Calculated properties

| Crystal | Space group | Functional | Remark | Formation energy [eV atom⁻¹] | experimental value |
|---|---|---|---|---|---|
| Be4La2YScO10 | P1, triclinic | SevenNet-l3i5 (machine-learned potential) | - | -3.08 | - |
| tungsten mononitride | P6_3mc, hexagonal | PBE | doubtful: it includes the strain energy of another functional's geometry | -0.04 | WN (phase not stated): formation enthalpy -24 kJ/mol |
| silicon dioxide | Pna2_1, orthorhombic | PBE | - | -2.80 | SiO2 (P3121): formation enthalpy -910.9 kJ/mol, or -3.147 eV/atom (298 K, Kubaschewski thermochemical tables) |
| Bi2Nb2TeSe7 | Pm, monoclinic | PBE+D3(BJ) | - | -0.44 | - |